Computed values

A sheet of VPBr (-1% biaxial strain in its plane) was studied in GGA-PBEsol, where its density of electronic states g(E) within roughly 0.2 eV on either side of the Fermi level equals 0.900 states/eV per atom, its highest spin moment of any atom equals 0.234 μB, its energy relative to the unstrained structure equals 2.285 meV atom⁻¹ and its average in-plane stress (tensile positive) equals -1.121 N/m.
PtAu (space group P4/mmm) (+1% biaxial strain in the (110) plane, other dimensions held) was studied in GGA-PBE, where its density of electronic states g(E) within roughly 0.2 eV on either side of the Fermi level equals 0.824 states/eV per atom, its mean Fermi velocity ⟨vF⟩ equals 4.744 10⁵ m/s, its energy relative to the unstrained structure equals 3.524 meV atom⁻¹ and its average in-plane stress (tensile positive) equals 3.176 GPa.
Within GGA-PBEsol, monoclinic Ni2BaGeAs (space group C2/m) (uniaxial strain ε = +1% along [010]) is found to have a volume per atom of 19.6 Å³ per atom.
Within PET-OMat-S (machine-learned potential), rhombohedral Sn2InAgLi4 (space group R-3m) is found to have a volume per atom of 18.6 Å³ per atom.
When NiO (Fm-3m) is measured, the density is 6.67 g/cm³ (bunsenite) and a = 4.17 Å (powder XRD). Within GGA-PBEsol, rock-salt nickel oxide (remark: not the ground state) is found to have a calculated density of 7.143 g/cc, a mean NN distance of 2.055 Å, a cell parameter a of 4.111 Å and a ⟨d⟩ from the Ni site to its 6 NNs of 2.055 Å.
rhombohedral ordered Hg0.5Zn0.5S0.5Te0.5 (space group R3m) was studied in PET-OMat-S (machine-learned potential) (remark: without LO-TO splitting), where its maximum zone-center phonon frequency (no LO-TO splitting) equals 240 cm-1.
Within LDA, orthorhombic Ga2MgAs2 (space group Cmmm) is found to have a computed band gap of 0.00 eV.
Within SevenNet-0 (machine-learned potential), orthorhombic Sn2CoAu2Pd3 (space group Pmm2) (remark: not the ground state) is found to have a volume per atom of 16.9 Å³ per atom.
tetragonal ordered Cs0.5Rb0.5Cl (space group P4/mmm) was studied in GGA-PBEsol, where its volume per atom equals 31.8 Å³ per atom.
LaLuNb2O8 (space group I-4) was studied in AM05 (remark: doubtful), where its orientationally averaged effective hole mass (harmonic average) equals 1.899 m_e.
cubic Ta3SiC4 (space group P-43m) was studied in GGA-PBE, where its density of electronic states g(E) within roughly 0.2 eV on either side of the Fermi level equals 0.568 states/eV per atom.
Within GGA-PBEsol, cubic Ni6PtCo (space group Fm-3m) is found to have a density of electronic states g(E) within roughly 0.2 eV on either side of the Fermi level of 1.540 states/eV per atom, a spin polarization near EF of -76.84 % and a highest spin moment of any atom of 1.851 μB.
Within r²SCAN, tetragonal ordered W0.5Mo0.5O3 (space group P4/mmm) (at a pressure of 16 GPa) is found to have a cell parameter a of 3.728 Å, a lattice constant c of 7.456 Å, a calculated density of 6.021 g/cc, a mean NN distance of 1.862 Å, a shortest Mo–X distance (X in the first shell) of 1.857 Å and a longest Mo bond length in the first coordination shell of 1.864 Å.
A 2D sheet of Nb2SnS6 was studied in GGA-PBE, where its work function Φ equals 5.49 eV.
rhombohedral MoHfC2 (space group R-3m) was studied in WC, where its density of electronic states g(E) within roughly 0.2 eV on either side of the Fermi level equals 0.316 states/eV per atom and its mean Fermi velocity ⟨vF⟩ equals 5.141 10⁵ m/s.
Experiment gives SrTiO3 (Pm-3m) a band gap of 3.3 eV (perovskite). cubic strontium titanate was studied in r²SCAN, where its computed band gap equals 2.33 eV.